CsScS2 [R-3m, rhombohedral] was studied in TASK, where its hole effective mass (harmonic mean over directions) equals 0.604 m0. Nb2Ga [I4/mmm, tetragonal] was studied in WC, where its average DOS within approximately ±0.2 eV of the Fermi level equals 0.987 states/eV per atom and its mean Fermi velocity ⟨vF⟩ equals 2.892 10⁵ m/s. Mg3CdO4 [C2/m] was studied in PBEsol, where its me* equals 0.28 m0. Fe3Co4Ga [P4/mmm, tetragonal] was studied in HSE06, where its net spin moment equals 1.88 Bohr magnetons per atom. FeRhPt4 [Amm2, orthorhombic] was studied in PBEsol, where its polycrystalline longitudinal sound velocity equals 4.546 km s⁻¹, its S-wave velocity of the polycrystalline material equals 2.148 km s⁻¹ and its Debye temperature (elastic) equals 295.9 K. Within r²SCAN, NaGeNO [Pmmn, orthorhombic] is found to have an average volume per atom of 10.2 Å^3/atom. Within r²SCAN, Ca6HfSe2S6 [Fm-3m, cubic] is found to have a me* of 0.57 m0. Within r²SCAN, Cu3Ag [P-6m2, hexagonal] is found to have an in-plane ρλ product of 7.042 10⁻¹⁶ Ω m² and a (ρλ)_c of 8.219 10⁻¹⁶ Ω m². Within PET-MAD-S 1.6+D3(BJ) (machine-learned potential), β-lead dioxide ((110)-plane biaxial strain: +1%) is found to have a minimum optical phonon frequency ω_min at the Γ point (imaginary modes negative) of 56.66 cm⁻¹. ScRuCo2C [P4/mmm, tetragonal] was studied in HISS, where its average DOS within approximately ±0.4 eV of the Fermi level equals 0.312 states/eV per atom, its spin polarization near EF equals -1.59 % and its maximum local spin moment equals 1.894 μB. Sr3PbS4 [Pm-3m, cubic] was studied in LDA (VWN), where its me* equals 0.18 m0. Within SevenNet-l3i5 (machine-learned potential), Ni3C [R-3c] is found to have a minimum optical phonon frequency ω_min at the Γ point (imaginary modes negative) of 121.3 cm⁻¹. Ga2Al2P3As [P3m1, trigonal] was studied in PBEsol+D3, where its calculated energy band gap equals 1.13 eV. Within r²SCAN, SnGeO4 [Cmmm, orthorhombic] ((001)-plane biaxial strain: +1.5%) is found to have an a-axis lattice constant of 6.533 Å, a lattice parameter b of 6.649 Å, a unit-cell edge length c of 3.021 Å, a volumetric mass density of 6.462 g/cm^3, a mean distance to the closest neighbouring atom of 1.938 Å and a minimum first-shell coordination distance d_min of Ge of 1.907 Å. Zr2Si [I4/mcm] (-1.6% biaxial strain in the (001) plane) was studied in PET-OMat-S (machine-learned potential), where its average volume per atom equals 19.1 Å^3/atom. Experiment gives unstrained Zr2Si (I4/mcm) a volume of 19.29 Å³/atom (diffraction). Within PBEsol, Heusler TiRu2Sn [Fm-3m] is found to have a bulk modulus of 229 GPa. Ca2CdO3 [Immm] was studied in r²SCAN, where its average volume per atom equals 13.6 Å^3/atom. Within LDA, In3AlN3As [Cm, monoclinic] is found to have an average volume per atom of 16.2 Å^3/atom. Within SevenNet-0 (machine-learned potential), Fe2Ni2Ga [R-3m, rhombohedral] is found to have a formation energy per atom of -0.19 eV per atom. Within mBJ, ZrSn3S5Se3 [R3m] is found to have a calculated energy band gap of 0.97 eV. BaCaAu2Ag2 [P-3m1, trigonal] was studied in HSE06, where its average volume per atom equals 26.5 Å^3/atom. NbFePtPd [I-4m2, tetragonal] was studied in PBEsol, where its formation energy per atom equals -0.34 eV per atom. Within HSE06, SnSi7C8 [F-43m, cubic] is found to have a calculated smallest direct gap of 2.240 eV. rhombohedral LaNiO3 was studied in PBEsol (remark: doubtful), where its average volume per atom equals 10.9 Å^3/atom. When it is measured, the volume is 11.25 Å³/atom (diffraction).